Computed values

Q: What does PBE+D3(BJ) give for orthorhombic MgCa2F6 in Immm?
A: The calculated energy band gap is 6.65 eV.

Experiment gives Al3Zr (tetragonal, I4/mmm) at ambient pressure a band gap of 0 eV (a metal, no gap).
Q: What does r²SCAN give for D023 Al3Zr (10 GPa)?
A: The calculated energy band gap is 0.00 eV.

In experiments on TaBiBa2O6 (R-3), the band gap is 3.2 eV (film, 40 nm, optical absorption).
Task: estimate the GGA-PBE result for tetragonal TaBiBa2O6 in I4/m (uniaxial strain ∥ [001]: +2.4%).
Answer: calculated energy band gap 2.61 eV

Experimentally, SnZnSb2 (I-42d) has a band gap of 0.4 eV.
Task: estimate the HSE result for chalcopyrite SnZnSb2.
Answer: calculated energy band gap 0.46 eV

Q: What does AM05 give for tetragonal TaZrSr2O6 in P4/mmm (cell parameters taken from Ba2ZrTaO6)?
A: The calculated energy band gap is 0.00 eV.

Q: What does HSEsol give for YSc2N3 in Immm (-0.5% uniaxial strain along [100])?
A: The calculated energy band gap is 0.83 eV.

Task: estimate the PBE+D3(BJ) result for trigonal ordered In0.75Ga0.25Se in P3m1 (+2.4% strain along [1-100], no Poisson relaxation).
Answer: calculated energy band gap 0.17 eV

Task: estimate the GGA-PBEsol result for orthorhombic ordered PdGe0.5Si0.5 in Pmn21 ((100)-plane biaxial strain: -2%).
Answer: calculated energy band gap 0.00 eV